Calculations on hcp Hf with optB86b-vdW yield an elastic constant C33 of 204 GPa, an elastic constant C44 of 51.3 GPa and an elastic constant C66 of 57.0 GPa. Experiment gives Hf (P63/mmc) a C33 of 197 GPa (hexagonal, single crystal, 298 K), a C44 of 55.7 GPa (single crystal, 300 K) and a C66 of 57.2 GPa (hcp, single crystal, 73 K, contains 4.1 mass% Zr).

With vdW-DF3-opt2, we obtain for NaCl-type LiI an elastic constant C33 of 41.8 GPa, an elastic constant C44 of 15.9 GPa and an elastic constant C66 of 15.9 GPa. Experiment gives LiI (Fm-3m) a C44 of 13.5 GPa (300 K).

With LAK, we obtain for antifluorite Mg2Ge (space group Fm-3m) an elastic constant C33 of 122 GPa, an elastic constant C44 of 50.9 GPa and an elastic constant C66 of 50.9 GPa. As measured, it has a C44 of 46.5 GPa.

With r²SCAN, we obtain for TiOCl (space group Pmmn, orthorhombic) an elastic constant C33 of 17.5 GPa, an elastic constant C44 of 6.3 GPa and an elastic constant C66 of 48.4 GPa.

Calculations on GaSb with BEEF-vdW yield an elastic constant C33 of 66.3 GPa, an elastic constant C44 of 34.6 GPa and an elastic constant C66 of 34.6 GPa. In the lab, GaSb (F-43m) shows a C44 of 43.3 GPa (zincblende, single crystal).

Calculations on CoPdO₂ delafossite with BEEF-vdW yield an elastic constant C33 of 469 GPa, an elastic constant C44 of 54.2 GPa and an elastic constant C66 of 91.4 GPa.

Calculations on CaTiSiO5 (space group C2/c) with HSE06+D3 yield an elastic constant C33 of 269 GPa, an elastic constant C44 of 53.7 GPa and an elastic constant C66 of 72.4 GPa.

Calculations on calcite-type ZnCO₃ with RPBE yield an elastic constant C33 of 127 GPa, an elastic constant C44 of 27.3 GPa and an elastic constant C66 of 48.0 GPa.

Calculations on hexagonal close-packed Zr with r²SCAN0 yield an elastic constant C33 of 172 GPa, an elastic constant C44 of 56.8 GPa and an elastic constant C66 of 58.0 GPa. Measurements on it find a C33 of 165 GPa (hcp, single crystal), a C44 of 32.07 GPa (single crystal, 300 K) and a C66 of 35.5 GPa (α, single crystal).

Calculations on LiCaAlF6 (space group P-31c) with PBE0 yield an elastic constant C33 of 110 GPa, an elastic constant C44 of 50.2 GPa and an elastic constant C66 of 38.3 GPa.

Calculations on lacunar spinel GaV₄S₈ (space group F4̄3m, cubic) with r²SCAN+rVV10 yield an elastic constant C33 of 144 GPa, an elastic constant C44 of 60.2 GPa and an elastic constant C66 of 60.2 GPa.

Calculations on CeRu₄Sb₁₂ (space group Im3̄, cubic) with BLYP yield an elastic constant C33 of 161 GPa, an elastic constant C44 of 40.7 GPa and an elastic constant C66 of 40.7 GPa.

Calculations on hcp Zn (space group P63/mmc) with revTPSS yield an elastic constant C33 of 90.3 GPa, an elastic constant C44 of 46.7 GPa and an elastic constant C66 of 61.2 GPa. In experiments on it, the C33 is 62.1 GPa (single crystal), the C44 is 37.9 GPa (hexagonal, single crystal) and the C66 is 67 GPa (hcp, single crystal, from (c11-c12)/2).

With vdW-DF2, we obtain for wurtzite CdS (space group P63mc) an elastic constant C33 of 76.5 GPa, an elastic constant C44 of 12.9 GPa and an elastic constant C66 of 14.6 GPa. Experiment gives CdS (P63mc) a C33 of 93.8 GPa (hexagonal, class 6mm), a C44 of 14.3 GPa (wurtzite, single crystal, isothermal, static bending and torsion) and a C66 of 16.3 GPa.

With vdW-DF3-opt2, we obtain for K₂Ca(CO₃)₂ (space group R3̄m, rhombohedral) an elastic constant C33 of 54.6 GPa, an elastic constant C44 of 12.6 GPa and an elastic constant C66 of 43.6 GPa.

Calculations on MnAl₂O₄ spinel (space group Fd3̄m, cubic) with B3LYP yield an elastic constant C33 of 270 GPa, an elastic constant C44 of 115 GPa and an elastic constant C66 of 115 GPa. Experiment gives MnAl2O4 (Fd-3m) a C44 of 124.9 GPa (single crystal, Brillouin scattering).

Calculations on Li2GeO3 (space group Cmc21) with r²SCANh yield an elastic constant C33 of 143 GPa, an elastic constant C44 of 57.9 GPa and an elastic constant C66 of 38.7 GPa.

Calculations on zinc-blende InSb (space group F-43m) with B3LYP yield an elastic constant C33 of 57.7 GPa, an elastic constant C44 of 29.0 GPa and an elastic constant C66 of 29.0 GPa. Experimentally, InSb (F-43m) has a C44 of 30.71 GPa (single crystal, 300 K).

With revPBE+D3, we obtain for Cu (space group Fm-3m) an elastic constant C33 of 227 GPa, an elastic constant C44 of 114 GPa and an elastic constant C66 of 114 GPa. In experiments on it, the C44 is 75.3 GPa (fcc) and the C66 is 75.2 GPa (single crystal).

Calculations on gillespite (BaFeSi₄O₁₀) with RPBE yield an elastic constant C33 of 86.5 GPa, an elastic constant C44 of 14.1 GPa and an elastic constant C66 of 36.3 GPa.

With GGA-PBEsol, we obtain for δ-AlO(OH) (space group Pmn2₁, orthorhombic) an elastic constant C33 of 368 GPa, an elastic constant C44 of 180 GPa and an elastic constant C66 of 130 GPa.

With vdW-DF3-opt2, we obtain for Ta₂AlC MAX phase an elastic constant C33 of 334 GPa, an elastic constant C44 of 156 GPa and an elastic constant C66 of 114 GPa.

With GGA-PBEsol, we obtain for Cr₂GeC MAX phase an elastic constant C33 of 367 GPa, an elastic constant C44 of 95.3 GPa and an elastic constant C66 of 85.1 GPa.

Calculations on mullite-type Bi₂Ga₄O₉ with revPBE+D3 yield an elastic constant C33 of 197 GPa, an elastic constant C44 of 61.4 GPa and an elastic constant C66 of 68.8 GPa.